Simulation summary

PBE0@PBE gives tetragonal Al2YLaO6 [I-42m] a computed lowest direct band-gap energy E_dir of 6.174 eV.
PW91 predicts that orthorhombic indium(II) telluride [Pnnm] (remark: doubtful: it relaxed to a cell whose proportions differ from the given one's by over 8%) has a computed lowest direct band-gap energy E_dir of 0.762 eV. Experimentally, InTe (tetragonal TlSe-type, I4/mcm) has a band gap of 0.4 eV (77 K, scanning tunnelling spectroscopy).
GW (G0W0 from LDA) gives wurtzite gallium monoarsenide [P63mc] a computed lowest direct band-gap energy E_dir of 0.946 eV. In the lab, GaAs (cubic, F-43m) shows a band gap of 1.35 eV.
GW (G0W0 from PBE) predicts that tetragonal InSc2YN4 [P4mm] (biaxial ε_∥ = -1.5%, (001) plane) has a computed lowest direct band-gap energy E_dir of 1.243 eV.
DFT-r2SCAN gives tetragonal SnTiPb2O6 [P4/mmm] (in the unit cell of Ba2TiSnO6) a computed lowest direct band-gap energy E_dir of 2.627 eV.
revTPSS gives monoclinic SnGeSi [Cm] (remark: doubtful: the gap is so narrow that the bands may be crossed or inverted) a computed lowest direct band-gap energy E_dir of 0.344 eV.
DFT (LDA) gives pyrargyrite silver orthothioantimonite (biaxial ε_∥ = +2.4%, (0001) plane) a computed lowest direct band-gap energy E_dir of 0.874 eV.
DFT-PBE predicts that cubic ordered BaZr0.5Ti0.5O3 [Fm-3m] has a computed lowest direct band-gap energy E_dir of 2.433 eV.
GW (G0W0 from PBE) gives tetragonal hafnium(IV) oxide [P42/nmc] a computed lowest direct band-gap energy E_dir of 6.429 eV. In experiments on HfO2 (monoclinic, P21/c), the smallest direct gap is 5.61 eV (powder, 300 K, diffuse reflectance).
r2SCAN0 predicts that monoclinic VTaO5 [Pm] has a computed lowest direct band-gap energy E_dir of 3.450 eV.
DFT-PBEsol gives tetragonal ordered Ba0.5Sr0.5HfO3 [P4/mmm] a computed lowest direct band-gap energy E_dir of 3.812 eV.
HSE06@PBE gives rhombohedral AlGaO3 [R32] ((10-10) in-plane biaxial strain of -3.6%, no out-of-plane cell relaxation) a computed lowest direct band-gap energy E_dir of 6.340 eV. Experiment gives AlGaO3 (alloy, R-3c) a band gap of 6.45 eV (film, XPS energy-loss onset).
GW (G0W0 from PBE) gives gallium monophosphide (external pressure of 4 GPa) a computed lowest direct band-gap energy E_dir of 2.870 eV. Measurements on GaP (F-43m) at ambient pressure find a smallest direct gap of 2.78 eV (298 K, at zone centre).
DFT-HSE06 gives 2H-copper aluminum dioxide [P63/mmc] a computed lowest direct band-gap energy E_dir of 3.989 eV.
DFT-HSE06 gives orthorhombic ordered Hf0.25Zr0.25Ti0.5O2 [Cmm2] (+0.5% [100] uniaxial strain) a computed lowest direct band-gap energy E_dir of 4.016 eV.
DFT-HSE06 predicts that rhombohedral PbSi4C5 [R3m] (biaxial ε_∥ = -1.2%, (0001) plane) has a computed lowest direct band-gap energy E_dir of 1.606 eV.